Calculated properties

SCAN run on Mg2AsCl(11-20) surface [R3m], 10.9 Å thick layer finished: valence band maximum below the vacuum level = 4.66 eV
PBEsol run on CaCdF4(100) surface [C2/m], 12.5 Å thick layer finished: valence band maximum below the vacuum level = 8.05 eV
PBEsol run on magnesium metasilicate(100) surface [C2/m], 20.7 Å thick layer finished: valence band maximum below the vacuum level = 6.55 eV
PBEsol run on tetragonal BaO2 [I4/mmm], (001) surface, 6.9 Å film finished: valence band maximum below the vacuum level = 4.38 eV
PBE run on cuprite cuprous oxide(111) surface, 9.8 Å thick layer finished: valence band maximum below the vacuum level = 4.85 eV [experiment: ionisation energy = 5.78 eV ((111) face, 90 K, 6 eV laser photoemission)]
PBEsol run on Sc2InN3, (001) film, about 10 Å thick ({110} on the underlying cubic axes), with Al for the outermost Sc finished: valence band maximum below the vacuum level = 4.86 eV
r²SCAN+D4 run on BeZn2SSe2(11-20) surface [P3m1], 5.7 Å thick layer finished: valence band maximum below the vacuum level = 6.17 eV
r2SCAN run on protactinium tetrabromide(101) surface [I41/amd], 5.9 Å thick layer finished: valence band maximum below the vacuum level = 5.51 eV
PBE+D4 run on zinc-blende GaP [F-43m], (110) surface, 3.8 Å film finished: valence band maximum below the vacuum level = 5.59 eV [experiment: ionisation energy = 5.95 eV ((110) face)]
rSCAN run on wurtzite beryllium selenide(11-20) surface, 14.6 Å thick layer finished: valence band maximum below the vacuum level = 6.29 eV
TPSS run on HfSe2, sheet finished: valence band maximum below the vacuum level = 5.66 eV
LDA run on thallium iodide [Cmcm], two-dimensional crystal, 1 layer thick finished: valence band maximum below the vacuum level = 5.39 eV [experiment: TlI (Cmcm): ionisation energy = 5.6 eV (p-type)]